When LuNi₂ Laves phase (at the lattice parameters of PuNi₂) is calculated with AM05, the maximum atom-resolved spin moment is 0.000 μB.
When Ca₂MnO₃ [Immm] is calculated with DFT-PBEsol, the maximum atom-resolved spin moment is 4.357 μB and the median energy of optical excitations is 7.254 eV.
We ran PBEsol+U on LaV₂O₆ [C2/m] and found that its maximum atom-resolved spin moment is 0.616 μB.
When CdMnSSe [Pmm2] (spins ferromagnetic) is calculated with revPBE0, the maximum atom-resolved spin moment is 4.508 μB.
We ran DFT-r2SCAN on Fe₂P₂O₇ [C2/m] (uniaxially strained by +0.5% along [010]) and found that its maximum atom-resolved spin moment is 3.693 μB.
When Ag₂ReCl₆ [Fm-3m] is calculated with WC, the maximum atom-resolved spin moment is 1.926 μB and the median energy of optical excitations is 5.718 eV.
When PVO4 [Cmcm] is calculated with DFT-HSE06, the maximum atom-resolved spin moment is 1.843 μB. Measurements on it find an ordered moment of 0.8 μB (for V, at 2 K, by neutron diffraction, on a powder).
We ran WC on MnSe [P6₃/mmc] and found that its maximum atom-resolved spin moment is 3.868 μB.
When PbCrF6 [R-3m] is calculated with LDA+U, the maximum atom-resolved spin moment is 1.968 μB.
We ran PBEsol+SOC on C14H12CoN2O10 [P-1] and found that its maximum atom-resolved spin moment is 0.987 μB and its magnitude of the largest atomic orbital magnetic moment is 0.051 μB.
When NpNi₂ [R-3m] (+1.5% axial strain along [0001] at fixed cross-section) is calculated with DFT-PBEsol (remark: doubtful: the result may have an error that comes from the set-up or the analysis), the maximum atom-resolved spin moment is 3.012 μB.
When Ti₃VS₃Se₅ [P3m1] (uniaxially strained by +3% along [1-100]) is calculated with HSE06+D3(BJ), the maximum atom-resolved spin moment is 1.278 μB.
We ran DFT-PBEsol on Cr₂InTaO₆ [R3] (remark: doubtful: differences from other cells or methods may come from unequal k-meshes, smearings or other settings) and found that its maximum atom-resolved spin moment is 3.073 μB.
When K₂MnCl₄Br₂ [I4/mmm] (uniaxially strained by +2.4% along [001]) is calculated with PBEsol+SOC, the maximum atom-resolved spin moment is 2.879 μB and the magnitude of the largest atomic orbital magnetic moment is 0.003 μB.
We ran TM on Gd3NbO7 [C2221] (at 15 GPa) and found that its maximum atom-resolved spin moment is 6.740 μB.
When Sr₂RuFeSe₆ [C2/m] is calculated with HSE12 (remark: not the ground state), the maximum atom-resolved spin moment is 3.847 μB.
We ran SCAN+rVV10 on O [P4₂/mnm] and found that its maximum atom-resolved spin moment is 0.832 μB.
We ran HLE17 on Ba2MnO3 [P-3m1] (at 8 GPa) and found that its maximum atom-resolved spin moment is 4.616 μB.
We ran PBEsol+SOC on MgVSe2 [C2/m] and found that its maximum atom-resolved spin moment is 2.409 μB and its magnitude of the largest atomic orbital magnetic moment is 0.024 μB.
We ran DFT-HSE06 on M-EuTaO₄ and found that its maximum atom-resolved spin moment is 5.895 μB.
When Ag₂Cr₂SnS₆ [C2/c] is calculated with DFT-PBEsol, the maximum atom-resolved spin moment is 2.800 μB and the energy difference ΔE with respect to the C2/m arrangement having 67% dissimilar-atom pairs is -1.505 meV per atom.
When Cr₅NiTe₈ [P2/m] ((001) in-plane biaxial strain of -1%) is calculated with DFT-HSE06 (remark: doubtful), the maximum atom-resolved spin moment is 3.485 μB.
When NiO [R-3m] (-0.75% uniaxial strain along [1-100]) is calculated with RS-DDH, the maximum atom-resolved spin moment is 1.581 μB. When unstrained NiO (NaCl type, rhombohedrally distorted, R-3m) is measured, the ordered moment is 1.8 μB (for Ni).
When H4Pb2CuO4Br2 [P4mm] (on the lattice of H4Pb2CuO4Cl2) is calculated with DFT-r2SCAN, the maximum atom-resolved spin moment is 0.663 μB and the median energy of optical excitations is 7.113 eV.
When TiRuFeAl [F-43m] is calculated with DFT-r2SCAN, the maximum atom-resolved spin moment is 1.466 μB.
When IrMn [P4/mmm] ([110], [001] shear strain component = +1.2%) is calculated with rVV10 (remark: doubtful: the result may have an error that comes from the set-up or the analysis), the maximum atom-resolved spin moment is 2.181 μB.
When Cs2MnFeC6N6 [Fm-3m] is calculated with vdW-DF-cx, the maximum atom-resolved spin moment is 4.413 μB.
When ZrMnIrSn [F-43m] (at the lattice parameters of TiMnIrSn) is calculated with DFT-PBEsol, the maximum atom-resolved spin moment is 0.000 μB.
We ran DFT-PBE on Mg₂Ni₃B [P4₃32] and found that its maximum atom-resolved spin moment is 0.000 μB.
We ran DFT-PBE on kagome LuMn₆Sn₆ and found that its maximum atom-resolved spin moment is 2.320 μB. Experiment gives it an ordered moment of 2.15 μB (for Mn, roughly, at 2 K, by neutron diffraction).
We ran HSE06+D3(BJ) on orthorhombic CuGeO₃ ([001], [100] shear strain component = +3%) and found that its maximum atom-resolved spin moment is 0.756 μB.
We ran PBEsol+SOC on cubic perovskite KMnCl₃ ((111) in-plane biaxial strain of -3%) and found that its maximum atom-resolved spin moment is 4.303 μB and its magnitude of the largest atomic orbital magnetic moment is 0.004 μB. When unstrained KMnCl3 (orthorhombic, Pnma) is measured, the ordered moment is 3.78 μB (for Mn, 1.4 K).